| Compound | Symmetry | Case | Theory | Remark | Result | expt. |
|---|---|---|---|---|---|---|
| hexagonal close-packed Ir | - | - | SevenNet-l3i5 (machine-learned potential) | - | mean atomic volume 14.5 Å^3/atom | Ir (Fm-3m): volume = 14.15 Å³/atom (diffraction) |
| ordered ZnS0.5Te0.5 | P3m1 | - | HSE03 | - | theoretical electronic band gap 1.00 eV | ZnS0.5Te0.5 (alloy): band gap = 2.36 eV |
| Co3Ag | P63/mmc | - | PET-OMat-S (machine-learned potential) | - | B0 146 GPa | - |
| AgNaCl2 | Pmmm | SL with (m, n) = (3, 3) | PBEsol | - | electron band mass 0.35 m₀ | - |
| ZrSeTe | - | two-dimensional crystal | rSCAN | doubtful | workfunction 4.97 eV | - |
| ordered SrSe0.5S0.5 | P4/nmm | SL with (m, n) = (4, 4) | PBE | - | directional harmonic mean hole mass ⟨1/mh*⟩⁻¹ 0.516 m₀ | - |
| PdBrCl | R3m | 1 + 1 superlattice | r²SCAN+rVV10 | doubtful | DOS within ~0.4 eV of EF 1.419 states/eV per atom | - |
| Ni3Co3Ru2 | P-4m2 | - | PBE | - | DOS within ~0.4 eV of EF 1.372 states/eV per atom; spin polarization near the Fermi level -16.24 %; largest local spin magnetic moment μ_spin 1.642 Bohr magnetons | - |
| wurtzite MgSe | P63mc | - | LDA | - | electron band mass 0.18 m₀ | - |
| ScSbSe2Te | - | sheet, two layers, turned 180°, Te over Se | PBE+D3(BJ) | doubtful | workfunction 3.94 eV | - |
| Cu2Ni2RhCo | Pmm2 | SL with (m, n) = (1, 1) | PET-OMat-S (machine-learned potential) | - | mean atomic volume 11.8 Å^3/atom | - |
| WSSe | - | two-dimensional crystal | LDA | doubtful | CBM depth below vacuum 3.51 eV | - |